First-principles data

compound; space group; case; experiment; functional; result
Cs2PbMnCl6; Fm-3m; -; -; r²SCAN; theoretical energy band gap 3.13 eV
monoclinic NbAuSr2O6; P2_1/c; -; -; r²SCAN; magnetic moment 0.00 μB/atom
cubic FeBa2SbO6; Fm-3m; -; -; HSE; cell volume per atom 13.2 Å^3/atom
monoclinic Mo3Li4O11; C2; -; -; r²SCAN; "theoretical density 3.00 g/cm^3; formation energy with respect to competing phases 46 meV per atom; E_coh 5.25 eV per atom"
rhombohedral BaTlI3; R-3; -; -; HSEsol; cell volume per atom 50.0 Å^3/atom
MgSn2F6; P3m1; -; -; DD-r2SCANH with spin-orbit coupling; theoretical energy band gap 6.78 eV
orthorhombic NiYbH; Cmcm; -; -; GGA-PBE; magnetic moment 0.12 μB/atom
tetragonal CrAlMgO4; P-4m2; -; -; r2SCAN+U; "theoretical density 4.01 g/cm^3; formation energy with respect to competing phases 2 meV per atom"
trigonal MnO2; P-31m; -; MnO2 (β, P42/mnm): band gap = 0.26 eV; r2SCAN+U; theoretical direct band gap 1.17 eV
rhombohedral FeMnBr4; R-3m; -; -; r2SCAN+U+rVV10; "largest atomic magnetic moment 4.55 μ_B; spontaneous magnetization 0.07 T; E(lowest non-FM order) − E(FM) -1 meV per magnetic atom"
Ni3TeO6; P1; -; Ni3TeO6 (R3): formation enthalpy = -1265 kJ/mol, or -1.311 eV/atom (powder, 298 K, transpiration vapour pressure); r2SCAN+U; heat of formation -1.23 eV per atom
Ba2VO3F3; Cm; -; -; HSE; theoretical energy band gap 4.46 eV
monoclinic FeNa2IO6; P2_1/c; -; -; HSE; theoretical energy band gap 3.08 eV
cubic PbYb3B; Pm-3m; -; -; r²SCAN; heat of formation -0.32 eV per atom
MnPS4; C2/m; -; -; r2SCAN+rVV10; cell volume per atom 20.7 Å^3/atom
rhombohedral PbRbO2; R-3m; -; -; r²SCAN; "largest atomic magnetic moment 0.10 μ_B; spontaneous magnetization 0.04 T; magnitude of the spin polarisation of the Fermi-level density of states 29 %; E(lowest non-FM order) − E(FM) 1 meV per magnetic atom"
tetragonal GaKO2; I-42d; -; -; r2SCAN+U; magnetic moment 0.00 μB/atom
Ca7Fe2O9; Cm; -; -; r2SCAN+U; theoretical direct band gap 2.41 eV
monoclinic CI6Cl3; Cm; -; -; r2SCAN+D4; cell volume per atom 37.8 Å^3/atom
cubic Al4Os8Ta3Hf; Pm-3m; without spin polarization; -; r²SCAN; heat of formation -0.64 eV per atom
hexagonal MgBa2Li2CsF9; P6_3/mmc; compare: mixture; -; GGA-PBEsol; "PBEsol equilibrium volume 13.42 Å^3/atom; E_form at the PBEsol level -3.405 eV per atom"
orthorhombic FeP4; C222_1; -; -; r²SCAN; heat of formation -0.33 eV per atom
monoclinic Cu2KClF5; Cc; -; -; r2SCAN+rVV10; "theoretical density 3.47 g/cm^3; formation energy with respect to competing phases 70 meV per atom; E_coh 3.58 eV per atom"
hexagonal AgCs2Cl3; P6_3/mmc; -; AgCs2Cl3 (Pnma): volume = 34.51 Å³/atom (diffraction); r2SCAN+rVV10; cell volume per atom 36.1 Å^3/atom
orthorhombic IrThGe; Amm2; -; -; r²SCAN; cell volume per atom 21.7 Å^3/atom
monoclinic Bi2Ba5O6I4; C2/m; -; -; HSE; theoretical energy band gap 3.86 eV
orthorhombic Pt2FeLi; Cmmm; -; -; r²SCAN; "theoretical density 13.98 g/cm^3; formation energy with respect to competing phases -25 meV per atom; E_coh 4.92 eV per atom; DOS at the Fermi level 0.36 per eV per atom"
rhombohedral Tl2ZrB2O6; R-3; without spin polarization; -; r2SCAN+rVV10; heat of formation -2.44 eV per atom
monoclinic FeRuO5P; C2/c; -; -; r2SCAN+U; theoretical energy band gap 0.42 eV
AuCu3-type Ga3Sc; -; -; volume = 17.17 Å³/atom (diffraction); GGA-PBE; cell volume per atom 17.5 Å^3/atom
rhombohedral TlNaCl2; R-3m; -; -; r²SCAN; magnetic moment 0.00 μB/atom
ThTaB4; Cmmm; -; -; r²SCAN; cell volume per atom 11.7 Å^3/atom